DFT results

Formula, Symmetry, Functional, Remark, Result, measured
roquesite (copper indium sulfide), -, SevenNet-l3i5+D3(BJ) (machine-learned potential), -, formation energy -0.5 eV atom⁻¹, "formation enthalpy -222 kJ/mol (give or take 0.034, from 902 to 1,110 K, by Knudsen-cell mass spectrometry)"
C2 Ge1 Si3, "Cm, #8", GFN1-xTB (tight binding), doubtful: it relaxed to a cell whose proportions differ from the given one's by over 8%, average DOS within approximately ±0.4 eV of the Fermi level 0.105 states/eV per atom; ΔH_mix relative to SiGe (Imm2) and SiC (Imm2) 115.9 meV per atom, -